Computed values

L21 ScCo₂Sn
functional: optB86b-vdW
mean atomic volume: 14.6 Å³/atom
observed: volume = 14.81 Å³/atom (diffraction)